tetragonal lead zirconate titanate 50/50 (Pb2ZrTiO6) (No. 107) by r2SCAN+rVV10 (remark: doubtful: it relaxed to a cell whose proportions differ from the given one's by over 8%) → volume 13.4 Å³/atom
tetragonal ordered AlP0.6As0.4 (No. 119), (110) in-plane biaxial strain of -0.75% by rSCAN → energy relative to the unstrained cell 1.022 meV/atom, mean in-plane stress, positive in tension -1.012 GPa
RbAu (Pm-3m), +0.75% biaxial strain in the (001) plane by r²SCAN → mean electronic relative permittivity 4.936
tetragonal Co2NiAl (No. 139), +0.75% shear, axes [100] and [001] by PBEsol → mean distance to the nearest neighbour 2.484 Å, shortest distance from Ni to its first shell of neighbours 2.484 Å, longest distance from Ni to its first shell of neighbours 2.503 Å
orthorhombic Ga5AlP6 (No. 21) by PBEsol → static dielectric constant 12.3
cubic beryllium telluride (BeTe) (No. 216) by revPBE (remark: doubtful; without LO-TO splitting) → highest zone-center phonon 677 cm-1 [lab value: BeTe (F-43m): highest zone-centre phonon 461 cm⁻¹ (film, Raman scattering)]
3C-carborundum, (001) in-plane biaxial strain of +4.5% by HSE06@PBE → calculated band gap 1.53 eV [lab value: unstrained SiC (3C, F-43m): band gap 2.2 eV (bulk)]
Cu2ZnSnSe4 (I-42m), at 4 GPa by PBEsol → volume 21.5 Å³/atom [lab value: Cu2ZnSnSe4 (I-42m) at ambient pressure: volume 22.93 Å³/atom (diffraction)]
cubic Rb3ScCl6 (No. 225) by PBEsol (remark: doubtful) → electron effective mass 2.20 m_e
HfTiNbN3 (I4mm), +3% biaxial strain in the (110) plane by PBEsol → strain normal to the (110) plane -1.133 %
cubic MoAg (No. 221) by MACE-MPA-0 (machine-learned potential) (remark: without LO-TO splitting) → highest zone-center phonon 175 cm-1
orthorhombic BeCd2 (No. 38) by PET-MAD-S 1.6 (machine-learned potential) (remark: without LO-TO splitting) → highest zone-center phonon 459 cm-1
Hg4PbSiP4 (Amm2), at 2 GPa by PBEsol → density 9.232 g/cm³, mean distance to the nearest neighbour 2.472 Å, shortest distance from P to its first shell of neighbours 2.170 Å, longest distance from P to its first shell of neighbours 2.170 Å, change in volume -9.870 %
tetragonal Sr2TiSnO6 (No. 123) by LAK (remark: doubtful: it includes the strain energy of another functional's geometry) → formation energy -3.02 eV/atom
trigonal TiSiC2 (No. 156) by PET-MAD-S 1.6 (machine-learned potential) (remark: without LO-TO splitting) → highest zone-center phonon 870 cm-1
TaNb2P3 (I4/mmm) by PET-MAD-S 1.6 (machine-learned potential) (remark: without LO-TO splitting) → highest zone-center phonon 372 cm-1
rhombohedral InGa5AlSb7 (No. 160) by PET-MAD-S 1.6 (machine-learned potential) → formation energy -0.23 eV/atom
PbSnO2, sheet, -1.5% uniaxial strain along a shortest lattice vector by LDA (remark: doubtful) → ionization potential 5.73 eV
hexagonal MoReSe4 (No. 187) by rVV10 → volume 21.5 Å³/atom
orthorhombic ordered PbS0.5Se0.5 (No. 25) by PET-MAD-S 1.6 (machine-learned potential) → volume 28.3 Å³/atom
trigonal Ag9InSnBi (No. 156) by PET-MAD-S 1.6 (machine-learned potential) → volume 19.4 Å³/atom
SnPN3 (Amm2) by LDA → hole mass (harmonic mean over directions) 0.945 m_e
VMoS5 (I4mm) by PET-OMAD-S (machine-learned potential) → lowest optical phonon at the zone centre (negative if imaginary) -29.06 cm⁻¹
orthorhombic ordered AlP0.25As0.75 (No. 38) by LDA → lowest optical phonon at the zone centre (negative if imaginary) 74.13 cm⁻¹
trigonal LuScF6 (No. 164) by PBE (remark: doubtful) → hole mass (harmonic mean over directions) 3.008 m_e
cubic ZnAlC (No. 216) by optB88-vdW → calculated band gap 0.00 eV
rhombohedral manganese(II) metasilicate (MnSiO3) (No. 148) by PBEsol → formation energy -2.23 eV/atom [lab value: MnSiO3 (rhodonite, P-1): formation enthalpy -1320.9 kJ/mol (298.15 K)]
tetragonal TiNbO4 (No. 115), 6 GPa by r2SCAN+rVV10 → magnetic moment 0.17 μB/atom
Mg3Mn2In (Fd-3m) by PBE → lattice constant a 12.46 Å
tetragonal ZrNbN2 (No. 123) by PBEsol → density of states within about 0.2 eV of the Fermi level 0.443 states/eV per atom
tetragonal magnesium tin nitride (MgSnN2) (No. 115) by PBE → calculated band gap 0.76 eV [lab value: MgSnN2 (alloy, Fm-3m): band gap 2.3 eV]
YScAlN3 (Imm2) by PBEsol → lattice constant a 3.142 Å, lattice constant b 4.630 Å, lattice constant c 9.442 Å, density 4.905 g/cm³, mean distance to the nearest neighbour 2.153 Å, shortest distance from Y to its first shell of neighbours 2.297 Å